Simulation summary

Within hybrid DFT (HSE06), AlCr$_{2}$Mn$_{3}$ (space group P4/mmm) ((001)-plane biaxial strain: -1.5%) is found to have an average volume per atom of 10.8 Å³ per atom.
In2Ga2PNAs2 (space group Pm) was studied in HSEsol, where its average volume per atom equals 20.8 Å³ per atom.
Ca2BiBr (space group R-3m) (+2% uniaxial strain along [0001]) was studied in DFT (r2SCAN), where its average volume per atom equals 33.4 Å³ per atom.
Within DFT (r2SCAN), NaSScSe (space group R3m) is found to have an average volume per atom of 24.0 Å³ per atom.
Within vdW-DF3-opt1, H$_{2}$S$_{3}$SeY$_{2}$ (space group Pm) (under uniaxial strain of -1.5% in the [010] direction) is found to have an average volume per atom of 21.1 Å³ per atom.
Within hybrid DFT (HSE06), K2NiF4-type Ca2SiO4 (space group I4/mmm) is found to have an average volume per atom of 10.6 Å³ per atom. Experimentally, Ca2SiO4 (P21/c) has a volume of 12.33 Å³/atom (diffraction).
Within r2SCAN+D3(BJ)-ATM, C$_{5}$Nb$_{2}$Si$_{2}$Ta (space group P3m1) is found to have an average volume per atom of 12.6 Å³ per atom.
Within DFT (PBEsol), Cs$_{2}$HfNa$_{2}$SSe$_{3}$ (space group P1) is found to have an average volume per atom of 36.9 Å³ per atom.